Simulation summary

Within LDA, tetragonal BaTiO3 in P4mm (at 8 GPa) is found to have a computed band gap of 1.83 eV. In the lab, BaTiO3 (tetragonal, P4mm) at ambient pressure shows a band gap of 3.3 eV. Pb4Sn3S5Se2 in R3m (-1% biaxial strain in the (0001) plane) was studied in PET-MAD-S 1.6 (machine-learned potential), where its volume equals 26.5 Å³/atom. trigonal ordered In₀.₅Al₀.₅N in P3m1 (-1% (101̄0) biaxial strain) was studied in LDA, where its volume equals 12.5 Å³/atom. orthorhombic ZrPbS₃ in Pnma was studied in PBE, where its lattice constant a equals 9.330 Å, its lattice constant b equals 3.817 Å, its lattice constant c equals 14.08 Å, its density equals 5.227 g/cm³, its mean distance to the nearest neighbour equals 2.593 Å and its shortest distance from S to its first shell of neighbours equals 2.530 Å. In experiments on it, a = 9.013, b = 3.766, c = 13.924 Å (diffraction, on the paper's own axes). Within PET-OMat-S (machine-learned potential), normal spinel Al₂NiO₄ (+1.5% strain along [110], no Poisson relaxation) is found to have an energy relative to the unstrained cell of 2.015 meV/atom and a uniaxial stress, positive in tension of 4.550 GPa. Within r2SCAN, orthorhombic ordered Si₂.₅Ge₀.₅C₂ in Imm2 (-3% strain along [010], no Poisson relaxation) is found to have a mean distance to the nearest neighbour of 1.920 Å, a shortest distance from Si to its first shell of neighbours of 1.870 Å and a longest distance from Si to its first shell of neighbours of 1.924 Å. Within optB88-vdW, orthorhombic NiMnGe in Pnma (uniaxially strained by +1.2% along [010]) is found to have a density of states within about 0.4 eV of the Fermi level of 0.538 states/eV per atom, a spin polarisation near the Fermi level of -36.84 % and a largest spin moment on one atom of 2.974 μB. Within HSEsol, tetragonal SnTiBa₂O₆ in P4/mmm is found to have a computed smallest direct gap of 3.393 eV. Within PBEsol, orthorhombic ordered FeSe₀.₅Te₀.₅ in Pmmn (uniaxially strained by -1.6% along [001]) is found to have a net magnetic moment of 0.76 μB/atom. MgCdZn2O4 in R3m (+1.5% biaxial strain in the (11-20) plane) was studied in PBEsol, where its lattice constant c equals 33.36 Å, its density equals 5.290 g/cm³, its mean distance to the nearest neighbour equals 1.998 Å, its shortest distance from Zn to its first shell of neighbours equals 1.968 Å, its longest distance from Zn to its first shell of neighbours equals 2.018 Å and its strain normal to the (11-20) plane equals -1.475 %. Within PBE, hexagonal IrMg₃ in P6₃/mmc ((0001) in-plane biaxial strain of +4.5%, no out-of-plane cell relaxation) is found to have a computed band gap of 0.00 eV. Within PBE, cubic ordered Ba₀.₇₅Sr₀.₂₅O in Pm3̄m (uniaxially strained by +4.5% along [001]) is found to have a density of 5.546 g/cm³, a mean distance to the nearest neighbour of 2.713 Å, a shortest distance from O to its first shell of neighbours of 2.713 Å, a longest distance from O to its first shell of neighbours of 2.866 Å and a mean transverse strain of -1.081 %. Within PBE, rhombohedral Al₇Ni₂Y₃ in R3̄m is found to have a lattice constant a of 5.456 Å and a lattice constant c of 25.33 Å. Within LDA, ilmenite CdSnO3 in R-3 is found to have a mean electron effective mass of 0.18 m_e. cubic NbKO₃ in Pm3̄m (uniaxially strained by -1.2% along [111]) was studied in PBE, where its volume equals 12.9 Å³/atom. As measured, unstrained NbKO3 (P4mm) has a volume of 12.98 Å³/atom (diffraction). rhombohedral Zn₂MgO₃ in R3 was studied in PBEsol, where its hole mass (harmonic mean over directions) equals 0.692 m_e. A sheet of HfZrSe2Te2 was studied in MS2 (remark: doubtful), where its work function equals 4.85 eV. Within HSE06@PBE, cubic Al₂ZnSe₄ in Fd3̄m is found to have a computed band gap of 2.28 eV. Experiment gives Al2ZnSe4 (I-4) a band gap of 3.52 eV (13 K, optical energy gap). Within PET-OMAD-S+D3(BJ) (machine-learned potential), Hf2ZrTiO8 in C2/m (-2.25% biaxial strain in the (001) plane) is found to have a volume of 11.5 Å³/atom. Within HSE06@PBE, an ultrathin sheet of HfS₂ (cell parameters taken from PtS₂) is found to have an electron affinity of 4.85 eV. Within PBEsol, LiGe2N3 in Cmc21 (on the lattice of LiSi2N3) is found to have a mean distance to the nearest neighbour of 1.806 Å and a mean distance from the Ge site to its 4 nearest neighbours of 1.812 Å. cubic NiSi in Fm3̄m was studied in LDA, where its density of states at the Fermi level equals 0.591 states/eV per atom and its mean Fermi velocity equals 7.991 10⁵ m/s. tetragonal SnSb₂S₂Te₂ in I4̄m2 was studied in PBE, where its density of states within about 0.2 eV of the Fermi level equals 0.364 states/eV per atom. Within HSE06, monoclinic ordered Hf₀.₅Ti₀.₅O₂ in C2/m (C2/m ordering, 25% unlike pairs) is found to have a computed band gap of 4.26 eV. Experiment gives Hf0.5Ti0.5O2 (orthorhombic, Pbcn) an optical gap of 3.42 eV (film, annealed, indirect allowed transition, XPS Hf:Ti 0.38:0.62, optical absorption).